First-principles data

## VLuO$_{3}$ perovskite
r2SCAN results
V/N: 11 Å^3/atom

## B2 InYb
TPSS results
V/N: 27 Å^3/atom
observed: volume = 27.60 Å³/atom (diffraction)

## CuAgCo$_{2}$ [P4mm, #99]
PBEsol results
V/N: 12 Å^3/atom

## BaTa7O9 [P4/mmm]
PBEsol results
V/N: 13 Å^3/atom

## InNaS$_{2}$ [R$\bar{3}$m, #166]
PBEsol results
V/N: 21 Å^3/atom
observed: volume = 20.76 Å³/atom (diffraction)

## NbZrLaO$_{6}$ [P$\bar{3}$1c, #163]
TM results
V/N: 14 Å^3/atom

## VCu3 [Pm-3m]
LDA results
V/N: 12 Å^3/atom

## Pt$_{2}$SnS$_{2}$Se$_{4}$ [P3m1, #156]
rev-vdW-DF2 results
V/N: 22 Å^3/atom

## Rh$_{5}$HfY$_{4}$ [P4/mmm, #123], ε_[001] = +1.5%, uniaxial
PET-OMat-S (machine-learned potential) results
V/N: 20 Å^3/atom

## Y$_{3}$Al$_{9}$N$_{2}$ [P$\bar{3}$m1, #164]
SevenNet-l3i5 (machine-learned potential) results
V/N: 18 Å^3/atom

## CdCuGe$_{2}$As$_{4}$ [I$\bar{4}$, #82]
PBEsol results
V/N: 23 Å^3/atom

## Pb$_{2}$Si$_{11}$C [Imm2, #44]
r2SCAN results
V/N: 21 Å^3/atom

## CuV$_{7}$ [I4/mmm, #139]
PBEsol results
V/N: 13 Å^3/atom

## RbLi2BrCl2 [Immm], -0.8% uniaxial strain along [010]
LDA results
V/N: 22 Å^3/atom

## C6H10Cl4N4Pt [P-1], at 1.5 GPa
r2SCAN+D3(BJ) results
V/N: 11 Å^3/atom
observed: C6H10Cl4N4Pt (P-1) at ambient pressure: volume = 12.77 Å³/atom (293 K, diffraction)

## Mn$_{6}$BSi$_{2}$ [P$\bar{6}$2m, #189], non-spin-polarized
rMS-RPBEl results
V/N: 10 Å^3/atom

## Cu$_{3}$MoTi$_{3}$ [R3m, #160]
EAM (force field) results
V/N: 16 Å^3/atom

## α-nitrogen [Pa$\bar{3}$, #205], pressurized to 0.5 GPa
r2SCAN+D3(BJ) results
remark: doubtful: the pseudopotential, basis or grid may have caused an error
V/N: 18 Å^3/atom

## GaPd$_{2}$ [C2/m, #12]
HISS results
V/N: 15 Å^3/atom
observed: GaPd2 (Pnma): volume = 14.43 Å³/atom (295 K, diffraction)

## FeCrH [Pmma, #51], -0.75% isotropic strain within the (100) plane
optB88-vdW results
V/N: 8 Å^3/atom

## NbSe [P4/nmm]
vdW-DF3-opt2 results
V/N: 18 Å^3/atom

## HgCuAgGeSe$_{4}$ [Ama2, #40]
r2SCAN results
V/N: 25 Å^3/atom

## Mn$_{3}$PdPt$_{2}$ [P3m1, #156], non-spin-polarized
HSE06 results
V/N: 13 Å^3/atom

## La3CuN3 [P4/mmm]
vdW-DF-C09 results
V/N: 17 Å^3/atom